DFT results

ordered Mg0.75Zn0.25O (space group Pm-3m, no. 221) | LAK (remark: doubtful) | directionally averaged hole effective mass (harmonic mean): 0.771 mₑ
MoNbS4 (space group P-6m2, no. 187), keeping the MoReS4 lattice | GGA-PBE | density of states N(E) averaged over approximately E_F ± 0.2 eV: 0.409 states/eV per atom
Zn3InAlO6 (space group R3m) | MACE-MPA-0 (machine-learned potential) | volume: 12.0 A^3/atom
Li3AlGa2S3Se3 (space group Cm, no. 8) | r²SCAN (remark: doubtful) | directionally averaged hole effective mass (harmonic mean): 0.429 mₑ
V2O5 (space group P-1, no. 2) | r2SCAN+D3(BJ)-ATM | calculated direct gap E_g,dir: 2.343 eV; vs experiment: V2O5 (Pmmn): smallest direct gap = 2.3 eV (powder, diffuse reflectance)
AlIn5P6 (space group Cm, no. 8) | SevenNet-l3i5 (machine-learned potential) | lowest optical phonon frequency at Γ (imaginary shown as negative): 73.25 cm⁻¹
Ni3Sb (space group R-3m, no. 166) | GGA-PBE | density of states N(E) averaged over approximately E_F ± 0.2 eV: 1.440 states/eV per atom | average v_F: 1.872 10⁵ m/s | spin polarization P close to the Fermi level: -56.61 % | maximum atom-resolved spin moment: 0.570 Bohr magnetons
CrMoN2 (space group Pmm2, no. 25) | DFT-LDA (remark: doubtful: it includes the strain energy of another functional's geometry) | formation energy per atom: -1.02 eV per atom
Cd2ZnCl6 (space group P-3m1, no. 164), under uniaxial strain of +4.5% in the [11-20] direction | r2SCAN+D3(BJ) | strain energy E_s: 4.979 meV/atom | uniaxial stress σ (positive in tension): 1.528 GPa
Co3Pd (space group P-6m2), on the lattice of Co3Cu | r²SCAN | density of states N(E) averaged over approximately E_F ± 0.2 eV: 0.787 states/eV per atom | average v_F: 3.707 10⁵ m/s | spin polarization P close to the Fermi level: -64.53 % | maximum atom-resolved spin moment: 1.904 Bohr magnetons
ScAuSi (space group P-6m2), -0.5% biaxial strain in the (0001) plane | r²SCAN (remark: doubtful: the average over energy may be far from the value at the Fermi level itself, and can even change the other way) | density of states N(E) averaged over approximately E_F ± 0.2 eV: 0.248 states/eV per atom
TaNbC2 (space group R-3m), +1.5% biaxial strain in the (0001) plane | PET-MAD-S 1.6 (machine-learned potential) | lowest optical phonon frequency at Γ (imaginary shown as negative): 80.38 cm⁻¹
Si3C5, 2D sheet, -1.6% in-plane biaxial strain | HSE06@PBE (remark: doubtful) | IP: 5.32 eV
33R-SiC, under uniaxial strain of -3% in the [1-100] direction | mBJ | electron effective mass m*: 0.49 mₑ; vs experiment: unstrained SiC (phase not stated): electron mass = 0.6 m_e
rhombohedral double perovskite Ba2LaIrO6, under biaxial strain of -2.4% in the (0001) plane | rSCAN | net magnetic moment μ: 0.20 μB per atom
WPt2Te6, 2D sheet | GGA-PBEsol | mean NN distance: 2.699 Å | distance between the outermost atomic planes: 3.278 Å | lattice parameter along the a axis: 6.513 Å | mean distance d_avg of the 3 nearest atoms from the Te site: 2.720 Å